DFT results

We ran r2SCAN+rVV10 on a neutral W vacancy in SrWN3 in P1 and found that its net magnetic moment of the vacancy supercell relative to the pristine supercell is 0.00 μ_B. We ran r2SCAN on Ga$_2$GeO$_5$ in #58 and found that its formation energy from the elements is -2.0 eV per atom. When the (100) surface of AgPS in Pnma is calculated with the study of adsorption in HSE06+D4 (starting from r2SCAN's structures), the energy of adsorption of oxygen from D4-corrected HSE06 is 0.79 eV, the energy of adsorption of sulfur from D4-corrected HSE06 is 0.44 eV and the difference in adsorption energies ΔE$_{ads}$(O) − ΔE$_{ads}$(S) from D4-corrected HSE06 is 0.341 eV. When Y$_2$NbC$_2$ (yttrium niobium carbide) in #15 is calculated with r2SCAN, the formation energy from the elements is -0.5 eV per atom. We ran r2SCAN on the Rh-Cu-Zn compound Rh$_3$CuZn$_4$ in #139 and found that its incompressibility is 179 GPa. When NdGaTe$_2$ (neodymium gallium telluride) in #11 is calculated with r2SCAN+rVV10, the volumetric mass density is 6.90 g/cm^3 and the energy above the convex hull of competing phases is 23 meV/atom. We ran r2SCAN on the Ho-Ni-Al compound HoNiAl$_4$ in #63 (remark: 4f moments left out) and found that its net magnetic moment μ is 0.0 μB per atom. We ran r2SCAN+rVV10 on Ba$_2$SnTe$_5$ (barium tin telluride) in #62 and found that its mean atomic volume is 37 Å3/atom. When Ba2SnTe5 (P21/c) is measured, the volume is 36.63 Å³/atom (293 K, diffraction). When Ag$_{16}$Hg$_8$S$_{24}$Se$_8$Sn$_7$V in #8 is calculated with r2SCAN+rVV10, the mean atomic volume is 25 Å3/atom. When a dilute In solute in Zr$_3$C (zirconium carbide) in #166 is calculated with r2SCAN, the enthalpy of solution of In is -1.71 eV, the In solution enthalpy at saturation is -0.52 eV and the In impurity relaxation volume Ω$_{rel}$ is -1.9 Å3. When Y2Si3O3N4 in P-421m is calculated with PBEsol ΔSCF, scaled to measurement, the estimated E$_{abs}$ (Ce³⁺, lowest 4f→5d) is 2.84 eV. When KCd(CO3)F in P-6c2 is calculated with r2SCAN+rVV10, the formation energy from the elements is -2.0 eV per atom. We ran DD-r2SCANH with spin-orbit coupling on CaO$_6$Si$_2$Zn clinopyroxene and found that its difference between the lowest direct and fundamental band gaps (E$_{dir}$ − E$_g$) in DD-r2SCANH is 0.20 eV. When C$_2$I$_9$La$_5$ in #2 is calculated with HSE06, the calculated band-gap energy is 2.0 eV. When Ca2CdZnS4 in I-42m is calculated with r2SCAN, averaged at 300 K, over all directions, the average hole effective mass is 2.50 m₀. When the Fe-Zn compound Fe$_{13}$Zn$_3$ in #38 is calculated with r2SCAN (remark: 40% if the elements aren't told apart), the fraction of the Wulff shape covered by the predominant {hkl} family is 33 %. We ran the study of doping limits (r2SCAN+rVV10, against HSE06's band edges) on Ag$_3$P$_2$S$_8$Y in #15 and found that its n-type doping limit (E$_{CBM}$ − E$_F$) is 1.40 eV and its E$_F$ − E$_V$ at the p-type doping limit is 0.20 eV. We ran r2SCAN+rVV10 on rock-salt ScS in Fm-3m and found that its shear modulus is 62 GPa and its E is 156 GPa. When B$_2$PbSe$_4$ in #97 is calculated with r2SCAN, the volumetric mass density is 5.78 g/cm^3, the energy above the convex hull of competing phases is 38 meV/atom and the cohesive energy (E$_{coh}$) is 3.92 eV per atom. We ran r2SCAN on Nb6GaSn in Pm-3 (remark: the magnetic order is undecided) and found that its largest local moment is 0.15 μ_B, its saturation magnetization is 0.14 T, its modulus of the electron spin polarization P(E$_F$) is 0.00 % and its magnetic energy difference ΔE = E$_{other}$ − E$_{FM}$ (lowest-energy other order) is 4 meV per magnetic atom. We ran r2SCAN on the Li-Pd-Sn compound Li$_4$PdSn in #156 and found that its volumetric mass density is 4.25 g/cm^3, its energy above the convex hull of competing phases is 46 meV/atom, its cohesive energy (E$_{coh}$) is 2.68 eV per atom and its electronic DOS g(E$_F$) is 0.33 per eV per atom. When a (210) slab of Ba-Pd compound Ba$_6$Pd in #62 is calculated with r2SCAN, the electron work function is 2.3 eV. When HfVO4 in P2/c is calculated with HSEsol, the net magnetic moment μ is 0.0 μB per atom. We ran r2SCAN on Ca$_2$ZnO$_3$ (calcium zinc oxide) in #36 and found that its shear modulus is 32 GPa and its E is 88 GPa. We ran r2SCAN on a (101) slab of La$_2$ZnO$_4$ (lanthanum zinc oxide) in #62 and found that its surface energy is 0.7 J/m2. When Fe$_2$VSe$_3$ (iron vanadium selenide) in #63 is calculated with r2SCAN, the largest local moment is 3.26 μ_B, the saturation magnetization is 0.00 T, the modulus of the electron spin polarization P(E$_F$) is 0.00 % and the magnetic energy difference ΔE = E$_{other}$ − E$_{FM}$ (lowest-energy other order) is -134 meV per magnetic atom. When MgZr$_2$Te$_4$ (magnesium zirconium telluride) in #2 is calculated with r2SCAN, the mean atomic volume is 28 Å3/atom. We ran r2SCAN on Ba$_3$V$_2$O$_7$ (barium vanadium oxide) in #139 (remark: with most of the surface rearranged) and found that its Wulff shape elongation is 1, its Wulff shape flatness is 1.655, its fraction of the Wulff shape covered by the predominant {hkl} family is 46 %, its mean specific surface energy of the Wulff polyhedron is 0.55 J/m2, its formation energy at a particle size of 5 nm is -2.892 eV per atom and its degree of sphericity of the equilibrium crystal habit is 0.85. We ran r2SCAN+rVV10 on MgGa2SiN4 in I-42m and found that its position of the hole polaron level relative to the valence band edge is 0.68 eV and its energy gain upon hole self-trapping is 0.10 eV. We ran r2SCAN on M-type HoO$_4$Ta (remark: 4f levels left out) and found that its calculated band-gap energy is 4.6 eV. When Ti$_3$Sn$_5$S$_{12}$ (titanium tin sulfide) in #6 is calculated with r2SCAN+rVV10, the net magnetic moment μ is 0.0 μB per atom. When Mn2VO5 in C2/c is calculated with r2SCAN+rVV10, the formation energy from the elements is -2.3 eV per atom.